Calculated properties

| Crystal | Space group | System | Functional | Remark | Result | expt. |
|---|---|---|---|---|---|---|
| InGe2Te3 | Immm | - | r²SCAN+SOC | - | density of states within about 0.2 eV of the Fermi energy 0.335 states/eV per atom | - |
| tetragonal Ag₈Ge | I4/mmm | - | r2SCAN meta-GGA | - | density of states within about 0.2 eV of the Fermi energy 0.234 states/eV per atom; G_VRH 27.20 GPa; Hill Young's modulus EH 74.85 GPa; C11 139.7 GPa; C12 68.91 GPa; C13 91.01 GPa | - |
| rhombohedral MgHf₂C | R3m | on the lattice of MgTi2C | r²SCAN+rVV10 | - | density of states within about 0.2 eV of the Fermi energy 0.666 states/eV per atom; mean magnitude of the group velocity on the Fermi surface 3.127 10⁵ m/s | - |
| rutile vanadium(IV) oxide | P4₂/mnm | -3% uniaxial strain along [110] | GGA-PBEsol | - | density of states within about 0.2 eV of the Fermi energy 0.504 states/eV per atom; spin polarisation near the Fermi level 90.53 %; maximum spin magnetic moment on a single atom 1.046 μ_B; E_strain 13.97 meV/atom; σ (uniaxial, tension positive) -15.35 GPa | - |
| hexagonal GdPd₂Ga₃ | P6/mmm | - | PBEsol+SOC | - | density of states within about 0.2 eV of the Fermi energy 0.418 states/eV per atom; maximum spin magnetic moment on a single atom 6.753 μ_B; maximum absolute local orbital moment 0.056 μ_B | - |
| monoclinic Mg₃Sc₂Co₂ | C2/m | on the lattice of Mg3Y2Co2 | BEEF-vdW | - | density of states within about 0.2 eV of the Fermi energy 0.719 states/eV per atom | - |
| Ti2Pt3 | Cmcm | +0.8% uniaxial strain along [001] | TASK | - | density of states within about 0.2 eV of the Fermi energy 0.536 states/eV per atom | - |
| cubic Sr₂CoWO₆ (strontium cobalt tungstate) | Fm3̄m | on the lattice of Ba2CoWO6 | GGA-PBEsol | - | density of states within about 0.2 eV of the Fermi energy 0.463 states/eV per atom; spin polarisation near the Fermi level -99.95 %; maximum spin magnetic moment on a single atom 2.601 μ_B | unstrained Sr2CoWO6 (P21/c): ordered moment 2.35 μB (powder, for Co, 4 K, neutron diffraction) |
| tetragonal Sc₂ZrPd | P4/mmm | +1% biaxial strain in the (001) plane, other dimensions held | TASK | - | density of states within about 0.2 eV of the Fermi energy 1.005 states/eV per atom; mean magnitude of the group velocity on the Fermi surface 3.271 10⁵ m/s | - |
| tetragonal Hf₂Ge | I4/mcm | +1.5% uniaxial strain along [110] | r²SCAN+D3(BJ)+SOC | - | density of states within about 0.2 eV of the Fermi energy 0.372 states/eV per atom; E_strain 3.027 meV/atom; σ (uniaxial, tension positive) 3.289 GPa | - |
| Ce4Pt3Au | Pmm2 | - | LDA+SOC | - | density of states within about 0.2 eV of the Fermi energy 3.885 states/eV per atom; maximum spin magnetic moment on a single atom 0.396 μ_B; maximum absolute local orbital moment 0.421 μ_B | - |
| cubic MnNiSn | F4̄3m | - | GGA-PBEsol | - | density of states within about 0.2 eV of the Fermi energy 0.564 states/eV per atom; mean magnitude of the group velocity on the Fermi surface 4.777 10⁵ m/s; spin polarisation near the Fermi level 7.81 %; G_VRH 43.71 GPa; Hill Young's modulus EH 115.9 GPa; C11 168.8 GPa | - |
| orthorhombic ordered LaAuAl₀.₅In₀.₅Ga₂ | Pmm2 | - | r²SCAN+rVV10+SOC | - | density of states within about 0.2 eV of the Fermi energy 0.250 states/eV per atom | - |
| hexagonal V₃Nb₃Ge₂Si | P6̄2m | at 20 GPa | r2SCAN meta-GGA | - | density of states within about 0.2 eV of the Fermi energy 0.414 states/eV per atom; spin polarisation near the Fermi level -34.94 %; maximum spin magnetic moment on a single atom 1.228 μ_B | - |
| orthorhombic Cu₂CdGeSe₂Te₂ | Fmm2 | -1.6% uniaxial strain along [100] | GGA-PBEsol | - | density of states within about 0.2 eV of the Fermi energy 0.062 states/eV per atom; E_strain 1.271 meV/atom; σ (uniaxial, tension positive) -0.988 GPa | - |
| orthorhombic Ni₅Ag₃ | Cmmm | - | HSE06 hybrid DFT | - | density of states within about 0.2 eV of the Fermi energy 0.299 states/eV per atom; spin polarisation near the Fermi level -17.14 %; maximum spin magnetic moment on a single atom 1.033 μ_B | - |
| SrCaMg2Ag4 | Pmm2 | +2.4% biaxial strain in the (010) plane, other dimensions held | r²SCAN+rVV10 | - | density of states within about 0.2 eV of the Fermi energy 0.450 states/eV per atom | - |
| orthorhombic Ag₂Cu₂Al | Imm2 | -3% uniaxial strain along [100] | AM05 | - | density of states within about 0.2 eV of the Fermi energy 0.271 states/eV per atom | - |
| TaNiSi3 | Cmmm | on the lattice of HfNiSi3 | r²SCAN+rVV10 | - | density of states within about 0.2 eV of the Fermi energy 0.458 states/eV per atom | - |
| tetragonal Rh₈CuNi | P4/mmm | - | GGA-PBEsol | - | density of states within about 0.2 eV of the Fermi energy 1.370 states/eV per atom | - |
| trigonal Co₅Ge | P3̄m1 | at 2.5 GPa | HSE06 hybrid DFT | - | density of states within about 0.2 eV of the Fermi energy 0.407 states/eV per atom; spin polarisation near the Fermi level -45.85 %; maximum spin magnetic moment on a single atom 2.228 μ_B | - |
| orthorhombic Sr₂Pd₃Ag₄ | Fmmm | - | GGA-PBEsol | - | density of states within about 0.2 eV of the Fermi energy 0.321 states/eV per atom | - |
| RhAgCu5Al | Pmm2 | - | GGA-PBEsol | - | density of states within about 0.2 eV of the Fermi energy 0.406 states/eV per atom | - |
| PdNi2Si2 | I4/mmm | - | GGA-PBEsol | - | density of states within about 0.2 eV of the Fermi energy 0.594 states/eV per atom | - |
| hexagonal Ti₂VRuN₄ | P6̄m2 | - | HSE03 | - | density of states within about 0.2 eV of the Fermi energy 0.245 states/eV per atom | - |
| Zr2RuPt3Si4 | P-4m2 | at 20 GPa | r2SCAN meta-GGA | - | density of states within about 0.2 eV of the Fermi energy 0.316 states/eV per atom | - |
| tetragonal ZnSnBi₂ | P4/mmm | - | LAK | doubtful | density of states within about 0.2 eV of the Fermi energy 0.501 states/eV per atom; mean magnitude of the group velocity on the Fermi surface 8.990 10⁵ m/s | - |
| rhombohedral Co₃AgCu₂Au₂ | R3m | - | GGA-PBEsol | - | density of states within about 0.2 eV of the Fermi energy 1.054 states/eV per atom; spin polarisation near the Fermi level -68.77 %; maximum spin magnetic moment on a single atom 1.866 μ_B | - |
| 1T-tantalum disulphide | - | - | DFT-LDA | - | density of states within about 0.2 eV of the Fermi energy 0.450 states/eV per atom; mean magnitude of the group velocity on the Fermi surface 5.785 10⁵ m/s | - |
| monoclinic Co₃Cu₂Ni | C2/m | - | GGA-PBEsol | - | density of states within about 0.2 eV of the Fermi energy 0.988 states/eV per atom; spin polarisation near the Fermi level -66.40 %; maximum spin magnetic moment on a single atom 1.640 μ_B | - |
| trigonal TaTi₂Se₄Te₂ | P3m1 | -2% biaxial strain in the (0001) plane | DFT-LDA | doubtful: the average over energy may be far from the value at the Fermi level itself, and can even change the other way | density of states within about 0.2 eV of the Fermi energy 0.849 states/eV per atom | - |
| monoclinic Nb₂ZrSe₆ | C2/m | - | rev-vdW-DF2 | - | density of states within about 0.2 eV of the Fermi energy 0.566 states/eV per atom | - |